Formula  Space group  Method  Compression modulus [GPa]  observed
LaOsGe3  I4mm  PBEsol  112  -
CdZn₂Te₃  Cc  r2SCAN  46  -
Ag₂ZnGeSeS₃  Cm  r2SCAN+rVV10  66  -
TaRhGa  Pnma  r2SCAN  189  -
Ti₈CN₄  P4̄m2  r2SCAN  215  -
BiTiNbO₆  P1  r2SCAN  118  -
cubic perovskite BaFeO₃  -  r2SCAN  162  bulk modulus = 120 GPa (powder X-ray diffraction in a diamond-anvil cell to 50 GPa)
CeNi₄Al  Cmmm  r2SCAN  144  -
SrCaZn  P4/nmm  r2SCAN  22  -
epsilon-Ti2N  P42/mnm  PBEsol  220  -
ThCu₄Au  F4̄3m  r2SCAN  137  -
Y₂ZnSe  Cmcm  r2SCAN  74  -
Li₂Sn₂Se₃  P2₁/c  r2SCAN+rVV10  23  -
BiCu₃Ni₄O₁₂  Im3̄  r2SCAN  220  -
Ba₂ZnGe₂O₇  P4̄2₁m  r2SCAN+rVV10  86  -
Ca₂Eu₂In₂N  I4₁/amd  r2SCAN  45  -